Computed values

PET-MAD-S 1.6 (machine-learned potential) gives RuCuAl$_4$ in I422, No. 97 a formation energy of -0.36 eV atom⁻¹. MS2 gives Al$_2$AsP in P$\bar{4}$m2, No. 115 a mean atomic volume of 21.7 A^3/atom. r²SCAN predicts that N$_{C}$ (next to 2 Mo, 1 Nb and 3 Zr) in Zr$_2$NbMoC$_4$ in P$\bar{1}$, No. 2 (1 in every 16 substituted) (remark: doubtful: it includes the strain energy of another functional's geometry) has an energy of substitution of -1.58 eV. r²SCAN gives H$_{i}^{0}$ in hexagonal close-packed Mg (cell size N$_{atoms}$ = 36) a displacement d$_{max}$ of the most displaced host atom of 0.075 Å. PET-OMAD-S (machine-learned potential) gives the (100) surface plane of ScTaB$_2$ in Pmn2$_1$, No. 31 (9.4 Å thin film) a γ$_{surf}$ of 2.92 J/m². GGA-PBEsol predicts that B$_6$AsN$_5$ in P31m, No. 157 has a static ε$_r$ of 8.1. MACE-MPA-0 (machine-learned potential) gives N$_{C}$ in cubic VC (1 in every 16 substituted) an energy of substitution of -1.22 eV. LDA gives Os$_{Ru}$ in EuRu$_4$P$_{12}$ in Im$\bar{3}$, No. 204 (1 in every 8 substituted) an energy of substitution of 0.34 eV. GGA-PBEsol gives Al$_2$GaPAs$_2$ in Imm2, No. 44 a unit-cell edge length a of 3.960 Å, a b of 11.88 Å, a lattice parameter c of 5.602 Å, a theoretical density of 3.836 g/cm³, an average nearest-neighbour interatomic distance of 2.397 Å and an average distance from Ga to its 4 nearest neighbors of 2.418 Å. GGA-PBEsol predicts that WSiO4 in I41md has a theoretical direct gap E$_g$,dir of 0.344 eV. GGA-PBEsol predicts that the (11$\bar{2}$0) surface plane of CuPt-ordered InAlP$_2$ (4.0 Å thin film) has an ionization potential of 5.74 eV. r²SCAN predicts that a thin (110)-oriented layer of KCl (approximately 11 Å thick, with Na on the outermost K sites) has an ionization potential of 6.61 eV. GGA-PBE gives a sheet of YCl in R-3m (3 layers) a theoretical band gap of 0.00 eV. GLLB-SC predicts that the (100) surface plane of GaB$_2$As$_3$ in Imm2, No. 44 (7.2 Å thin film) has a theoretical band gap of 0.94 eV. GGA-PBE gives C$_{N}$ in B$_2$PN in P$\bar{4}$m2, No. 115 (1 in every 8 substituted) a theoretical maximum bandgap in the neighbourhood of the Fermi energy of 0.541 eV and a theoretical HOMO-LUMO energy gap ΔE$_{HL}$ of 0.000 eV. GGA-PBE predicts that a two-dimensional (2D) nanosheet of TaMo$_3$Se$_5$S$_3$ (remark: doubtful: it includes the strain energy of another functional's geometry) has an E$_{mix}$ (reference: Mo$_4$Se$_5$S$_3$ and Ta$_4$Se$_5$S$_3$ sheets of the same type) of 15.93 meV/atom. MACE-MPA-0 (machine-learned potential) predicts that the (11$\bar{2}$0) surface plane of TlBiSe$_2$ in R$\bar{3}$m, No. 166 (4.3 Å thin film) has a γ$_{surf}$ of 0.20 J/m². rev-vdW-DF2 predicts that a sheet of alpha-GeSe in Pnma (4 layers) has a cleavage energy E$_{cl}$ of 0.50 J/m². r²SCAN predicts that Y$_2$CH$_2$ in P$\bar{3}$m1, No. 164 has a density of states N(E) averaged over approximately E$_F$ ± 0.4 eV of 0.093 states/eV per atom. HSE06@PBE predicts that the (11$\bar{2}$0) surface plane of InGaP$_2$ in P3m1, No. 156 (4.0 Å thin film) has an electron affinity χ of 3.53 eV. GGA-PBE predicts that the (010) surface plane of Ba$_2$AlSb in Amm2, No. 38 (5.2 Å thin film) has an average nearest-neighbour interatomic distance of 3.071 Å, a distance between the top and bottom atomic planes of the slab of 3.275 Å and a closest atom–atom distance of 2.790 Å. GGA-PBEsol predicts that the (11$\bar{2}$0) surface plane of Sn$_3$Si in P3m1, No. 156 (H-terminated 4.4 Å slab) has a distance between the slab's top and bottom atomic planes, not counting H of 2.266 Å and a minimum pair distance r$_{min}$ (H atoms omitted) of 2.571 Å. GGA-PBE predicts that the (11-20) surface of ZnHgTe2 in R3m (4.5 Å film) has an ionization potential of 5.27 eV. r²SCAN predicts that Te$_{As}$ in CuPt-ordered Ga$_2$PAs (1 in every 7 substituted) has a theoretical maximum bandgap in the neighbourhood of the Fermi energy of 1.383 eV and a theoretical HOMO-LUMO energy gap ΔE$_{HL}$ of 0.000 eV. As measured, undoped Ga2PAs (alloy, F-43m) has a band gap of 2.0 eV (300 K).